Computed values

Zr2SiGeO8 in I-4m2
functional: rigid-ion Morse (force field)
elastic constant C44: 74.94 GPa
Poisson's ratio (Hill average): 0.323
longitudinal speed of sound in a polycrystal: 8.651 km/s
transverse speed of sound in a polycrystal: 4.421 km/s
elastic Debye temperature: 655.8 K

Co5GaAl4 in P4/mmm
functional: PET-OMat-S (machine-learned potential)
elastic constant C44: 132.6 GPa
Poisson's ratio (Hill average): 0.275
longitudinal speed of sound in a polycrystal: 6.658 km/s
transverse speed of sound in a polycrystal: 3.707 km/s
elastic Debye temperature: 541.9 K

hexagonal Ag6CaGa4 in P-6m2
functional: PET-MAD-S 1.6 (machine-learned potential)
elastic constant C44: 22.76 GPa
Poisson's ratio (Hill average): 0.374

tetragonal Rh3Ru in I4/mmm
functional: PET-OMAD-S (machine-learned potential)
elastic constant C44: 211.4 GPa
Poisson's ratio (Hill average): 0.233
longitudinal speed of sound in a polycrystal: 6.516 km/s
transverse speed of sound in a polycrystal: 3.845 km/s
elastic Debye temperature: 533.6 K
experiment: Rh0.75Ru0.25 (alloy, Fm-3m): Debye temperature 396.9 K (calorimetric, from 1.4 to 4.2 K data, low-temperature specific heat)

tetragonal Al8Ti in I4/mmm
functional: SevenNet-l3i5 (machine-learned potential)
elastic constant C44: 22.14 GPa
Poisson's ratio (Hill average): 0.404
longitudinal speed of sound in a polycrystal: 6.244 km/s
transverse speed of sound in a polycrystal: 2.502 km/s
elastic Debye temperature: 334.3 K

rhombohedral ordered Cd0.2Hg0.8Se0.4Te0.6 in R3m
functional: MACE-MPA-0 (machine-learned potential)
elastic constant C44: 11.44 GPa
Poisson's ratio (Hill average): 0.338
longitudinal speed of sound in a polycrystal: 2.807 km/s
transverse speed of sound in a polycrystal: 1.389 km/s
elastic Debye temperature: 142.5 K

rhombohedral ordered Cd0.6Zn0.4S0.4Se0.6 in R3m
functional: Stillinger-Weber (force field)
elastic constant C44: 29.07 GPa
Poisson's ratio (Hill average): 0.283
longitudinal speed of sound in a polycrystal: 4.601 km/s
transverse speed of sound in a polycrystal: 2.533 km/s
elastic Debye temperature: 290.1 K

tetragonal IrLaMgSi2 in I-4m2
functional: MACE-MPA-0 (machine-learned potential)
elastic constant C44: 77.35 GPa
Poisson's ratio (Hill average): 0.278
longitudinal speed of sound in a polycrystal: 5.248 km/s
transverse speed of sound in a polycrystal: 2.911 km/s
elastic Debye temperature: 363.1 K

MgV2Ir3 in P4/mmm
functional: SevenNet-0 (machine-learned potential)
elastic constant C44: 77.26 GPa
Poisson's ratio (Hill average): 0.388
longitudinal speed of sound in a polycrystal: 4.864 km/s
transverse speed of sound in a polycrystal: 2.079 km/s
elastic Debye temperature: 286.5 K

rhombohedral Co4CuPt2 in R-3m
functional: EAM (force field)
elastic constant C44: 50.38 GPa
Poisson's ratio (Hill average): 0.355
longitudinal speed of sound in a polycrystal: 4.282 km/s
transverse speed of sound in a polycrystal: 2.028 km/s
elastic Debye temperature: 294.1 K

hexagonal Sc3Si5 in P-62m
functional: PET-OMAD-S (machine-learned potential)
elastic constant C44: 79.27 GPa
Poisson's ratio (Hill average): 0.201
longitudinal speed of sound in a polycrystal: 7.599 km/s
transverse speed of sound in a polycrystal: 4.648 km/s
elastic Debye temperature: 601.7 K

Ti2CrAg in P4/mmm
functional: PET-OMat-S (machine-learned potential)
elastic constant C44: 31.41 GPa
Poisson's ratio (Hill average): 0.375

hexagonal AlB10Ta4 in P6/mmm
functional: PET-MAD-S 1.6 (machine-learned potential)
elastic constant C44: 98.75 GPa
Poisson's ratio (Hill average): 0.242

LaY5Al4 in P4/mmm
functional: MACE-MPA-0 (machine-learned potential)
elastic constant C44: 50.36 GPa
Poisson's ratio (Hill average): 0.248
longitudinal speed of sound in a polycrystal: 4.751 km/s
transverse speed of sound in a polycrystal: 2.752 km/s
elastic Debye temperature: 306.5 K

YAu2Al2 in I4/mmm
functional: MACE-MPA-0 (machine-learned potential)
elastic constant C44: 31.89 GPa
Poisson's ratio (Hill average): 0.391

tetragonal Ag2CuSnTe4 in I-42m
functional: MACE-MPA-0 (machine-learned potential)
elastic constant C44: 15.87 GPa
Poisson's ratio (Hill average): 0.376
longitudinal speed of sound in a polycrystal: 2.969 km/s
transverse speed of sound in a polycrystal: 1.324 km/s
elastic Debye temperature: 140.2 K

tetragonal Ag2Pt3 in I4/mmm
functional: MACE-MPA-0 (machine-learned potential)
elastic constant C44: 59.87 GPa
Poisson's ratio (Hill average): 0.356
longitudinal speed of sound in a polycrystal: 3.715 km/s
transverse speed of sound in a polycrystal: 1.756 km/s
elastic Debye temperature: 231.4 K

tetragonal Ni8P in I4/mmm
functional: r2SCAN
remark: doubtful
elastic constant C44: 120.0 GPa
Poisson's ratio (Hill average): 0.328
longitudinal speed of sound in a polycrystal: 6.120 km/s
transverse speed of sound in a polycrystal: 3.096 km/s
elastic Debye temperature: 473.2 K

rhombohedral FeIr2Pd in R3m
functional: MACE-MPA-0 (machine-learned potential)
elastic constant C44: 87.52 GPa
Poisson's ratio (Hill average): 0.306
longitudinal speed of sound in a polycrystal: 5.052 km/s
transverse speed of sound in a polycrystal: 2.669 km/s
elastic Debye temperature: 368.8 K

tetragonal Cd3PbSe4 in I-42m
functional: MACE-MPA-0 (machine-learned potential)
elastic constant C44: 5.47 GPa
Poisson's ratio (Hill average): 0.422
longitudinal speed of sound in a polycrystal: 2.772 km/s
transverse speed of sound in a polycrystal: 1.018 km/s
elastic Debye temperature: 107.4 K

rhombohedral Ni7W6 in R-3m
functional: SevenNet-0 (machine-learned potential)
elastic constant C44: 57.16 GPa
Poisson's ratio (Hill average): 0.374
longitudinal speed of sound in a polycrystal: 5.154 km/s
transverse speed of sound in a polycrystal: 2.315 km/s
elastic Debye temperature: 330.5 K

tetragonal Ir4NiRu4 in I4/mmm
functional: SevenNet-l3i5 (machine-learned potential)
elastic constant C44: 154.5 GPa
Poisson's ratio (Hill average): 0.349
longitudinal speed of sound in a polycrystal: 5.271 km/s
transverse speed of sound in a polycrystal: 2.538 km/s
elastic Debye temperature: 352.7 K

tetragonal Mg5Ni in P4/mmm
functional: PET-OMat-S (machine-learned potential)
elastic constant C44: 36.78 GPa
Poisson's ratio (Hill average): 0.268
longitudinal speed of sound in a polycrystal: 5.381 km/s
transverse speed of sound in a polycrystal: 3.031 km/s
elastic Debye temperature: 372.4 K

tetragonal CsKTe in P4/nmm
functional: r2SCAN
elastic constant C44: 4.81 GPa
Poisson's ratio (Hill average): 0.311
longitudinal speed of sound in a polycrystal: 2.429 km/s
transverse speed of sound in a polycrystal: 1.272 km/s
elastic Debye temperature: 116.7 K

tetragonal C4Ta2WZr in I-4m2
functional: PET-MAD-S 1.6 (machine-learned potential)
elastic constant C44: 88.73 GPa
Poisson's ratio (Hill average): 0.276
longitudinal speed of sound in a polycrystal: 6.051 km/s
transverse speed of sound in a polycrystal: 3.366 km/s
elastic Debye temperature: 497.4 K

RuPt4Pd in P4/mmm
functional: PET-OMat-S (machine-learned potential)
elastic constant C44: 89.23 GPa
Poisson's ratio (Hill average): 0.343
longitudinal speed of sound in a polycrystal: 4.361 km/s
transverse speed of sound in a polycrystal: 2.131 km/s
elastic Debye temperature: 287.6 K

rhombohedral AsSc2Se in R-3m
functional: MACE-MPA-0 (machine-learned potential)
elastic constant C44: 63.68 GPa
Poisson's ratio (Hill average): 0.212
longitudinal speed of sound in a polycrystal: 5.336 km/s
transverse speed of sound in a polycrystal: 3.226 km/s
elastic Debye temperature: 387.0 K

tetragonal MgSiTe4Tl2 in I-42m
functional: HSE06
elastic constant C44: 9.91 GPa
Poisson's ratio (Hill average): 0.285
longitudinal speed of sound in a polycrystal: 2.389 km/s
transverse speed of sound in a polycrystal: 1.309 km/s
elastic Debye temperature: 136.4 K

Na3WO3F3 in R3
functional: PET-MAD-S 1.6 (machine-learned potential)
elastic constant C44: 29.33 GPa
Poisson's ratio (Hill average): 0.271
longitudinal speed of sound in a polycrystal: 4.432 km/s
transverse speed of sound in a polycrystal: 2.483 km/s
elastic Debye temperature: 348.5 K

chalcopyrite As2CdGe in I-42d
functional: PBEsol
elastic constant C44: 38.50 GPa
Poisson's ratio (Hill average): 0.297
longitudinal speed of sound in a polycrystal: 4.251 km/s
transverse speed of sound in a polycrystal: 2.283 km/s
elastic Debye temperature: 259.6 K
experiment: C44 43.2 GPa (single crystal), Poisson's ratio 0.315, longitudinal speed of sound 3.78 km/s, Debye temperature 253 K (single crystal)

rhombohedral Cr2GaN in R3m
functional: PET-OMat-S (machine-learned potential)
elastic constant C44: 96.22 GPa
Poisson's ratio (Hill average): 0.277
longitudinal speed of sound in a polycrystal: 6.085 km/s
transverse speed of sound in a polycrystal: 3.382 km/s
elastic Debye temperature: 500.6 K

rhombohedral ordered Sc2SiTe0.25Se0.75 in R-3m
functional: PET-OMat-S (machine-learned potential)
elastic constant C44: 57.73 GPa
highest zone-centre vibration of the computed cell: 342.7 cm⁻¹
energy of mixing from Sc2SiTe and Sc2SiSe in the R-3m structure: 12.53 meV/atom
Poisson's ratio (Hill average): 0.261
longitudinal speed of sound in a polycrystal: 5.547 km/s
transverse speed of sound in a polycrystal: 3.155 km/s